DFT results

DFT (r2SCAN) predicts that rhombohedral Mn₂NiO₆W (R3, #146) has a net moment of 0.2 μB/atom.

MACE-MPA-0 (machine-learned potential) predicts that T′-lanthanum copper oxide has a volume of 15 Å³/atom. Measurements on La2CuO4 (Cmce) find a volume of 13.63 Å³/atom (diffraction).

AM05 gives WIr (Cmmm) (+4.5% shear strain between [001] and [100]) a computed band gap of 0.0 eV.

PBEsol+DMFT gives hexagonal SnTiZn (P6₃/mmc, #194) a computed band gap of 0.0 eV.

rev-vdW-DF2 predicts that Ta2MoS4Se2 (P-6m2) (+3% biaxial strain in the (0001) plane, other dimensions held) has a density of states within about 0.2 eV of the Fermi level of 0.628 states/eV per atom, an energy relative to the unstrained cell of 24.42 meV/atom and a mean in-plane stress, positive in tension of 6.329 GPa.

DFT (r2SCAN) predicts that NbRh5 (Cmmm) (-2.4% biaxial strain in the (010) plane, other dimensions held) has a density of states within about 0.2 eV of the Fermi level of 0.729 states/eV per atom, an energy relative to the unstrained cell of 35.10 meV/atom and a mean in-plane stress, positive in tension of -16.93 GPa.

hybrid DFT (HSE06) gives monoclinic Ag₄GeSe₂SiTe₄ (Cm, #8) a computed smallest direct gap of 0.938 eV.

DFT (PBEsol) predicts that orthorhombic CeCrRu (Imma, #74) (remark: not the ground state; doubtful) has a density of 9.866 g/cm³, a mean distance to the nearest neighbour of 2.575 Å, a lattice constant a of 4.488 Å, a lattice constant b of 5.683 Å, a lattice constant c of 7.739 Å and a mean distance from the Cr site to its 6 nearest neighbours of 2.514 Å.